Simulation summary

WC predicts that PtPdSi [F-43m, no. 216] has a theoretical VBM–CBM gap of 0.00 eV.

GGA-PBE gives BaCaZr2O6 [P4/mmm, no. 123] (remark: doubtful: it includes the strain energy of another functional's geometry) an energy relative to the Amm2 phase of 13.74 meV per atom.

GGA-PBEsol predicts that YSc4GaN6 [Cm, no. 8] has an atomic volume of 11.5 Å^3/atom.

GGA-PBE gives ordered Ga0.5Al0.5N [P3m1, no. 156] (biaxial ε∥ = +0.5%, (0001) plane) a unit-cell parameter a of 3.189 angstrom, a unit-cell parameter c of 5.134 angstrom, a mass per unit volume of 4.580 g/cc, an avg. NN distance rNN of 1.927 angstrom, a minimum first-shell distance around Ga of 1.958 angstrom and a distance from gallium to the furthest atom in its first coordination sphere of 1.987 angstrom.

GGA-PBE gives Cs2LaTa2O8 [P4/mmm, no. 123] an atomic volume of 18.2 Å^3/atom.

GGA-PBE gives ordered Ga0.25Sc0.75N [Pmm2, no. 25] (pressure: 4 GPa) (remark: without LO-TO splitting) a highest-frequency Γ mode without LO–TO splitting of 662 cm^-1.

GW (G0W0@PBEsol) gives WMoSe4 [Pmmn] (+1% uniaxial strain along [010]) a theoretical direct band gap of 1.390 eV. In experiments on unstrained WMoSe4 (alloy, P63/mmc), the smallest direct gap is 1.6 eV (80 K, reflectance).

r²SCAN gives nickel monoaluminide (NiAl) [C2/m, no. 12] (biaxial ε∥ = -2%, (010) plane) a unit-cell parameter a of 10.88 angstrom, a unit cell dimension b of 2.758 angstrom, a unit-cell parameter c of 4.944 angstrom, a mass per unit volume of 5.957 g/cc, an avg. NN distance rNN of 2.408 angstrom and a minimum first-shell distance around Ni of 2.389 angstrom. Experiment gives unstrained NiAl (B2, Pm-3m) a density of 5.9 g/cm³ (approximate).

PBE+D3(BJ) gives Ga4TeSe2S [P3m1] (P3m1 order with 12% unlike pairs) an atomic volume of 25.1 Å^3/atom.

PBEsol0 predicts that CdHgSe2 [P-4m2] has a theoretical direct band gap of 1.215 eV.

GGA-PBE predicts that a sheet of NiBr2 has an ionization potential (IP) of 6.03 eV.

GGA-PBE predicts that AgIn [P3m1] (+0.8% uniaxial strain along [0001]) has a ⟨vF⟩ of 9.255 10⁵ m/s.

GGA-PBEsol predicts that CaCu5-type YNi5 has an atomic volume of 13.0 Å^3/atom. Experiment gives it a volume of 13.58 Å³/atom (diffraction).

GGA-PBE gives YScAl2N4 [Pmm2, no. 25] (biaxial ε∥ = -1%, (001) plane) an atomic volume of 10.8 Å^3/atom.

AM05 predicts that FeCoPt2 [I-4m2] has a net spin moment of 1.36 μ_B/atom.

PBEsol+D3(BJ) predicts that In2GaAlO6 [P-6m2, no. 187] (+0.8% axial strain in the [0001] direction) (remark: doubtful) has a hole effective mass (harmonic mean over directions) of 1.892 m_0.